rock-salt LaTe in Fm-3m by r²SCAN → unit cell dimension a 6.494 angstrom [observed: a = 6.436 Å (diffraction)]
B₃KO₉Zn₄ in P2/c by LAK → formation energy -2.18 eV atom⁻¹
orthoferrite SmFeO3 in Pnma, on the r2SCAN+U structure by PBE0 (remark: 4f levels left out) → calculated Eg^dir 4.39 eV [observed: optical gap 2.06 eV]
hcp Er by r2SCANh → unit cell dimension a 3.557 angstrom, cell parameter along the c axis 5.744 angstrom [observed: a = 3.559, c = 5.585 Å (hcp, 297 K)]
Er3Al5O12 in Ia-3d by r2SCAN+D4 → vL 7.38 km/s, transverse speed of sound 4.26 km/s, θD 642 K [observed: Debye temperature 630 K]
skutterudite LaRu₄Sb₁₂ by GGA-PBEsol → volume 23.4 Å3/atom
Mn₂Nb Laves phase by r2SCAN0 → spin moment per Nb atom 0.62 Bohr magnetons, spin moment per Mn atom 4.21 Bohr magnetons
marcasite-type OsP₂ by revTPSS → calculated VBM–CBM gap 0.81 eV [observed: optical gap 1.2 eV (ceramic, 298 K, diffuse reflectance)]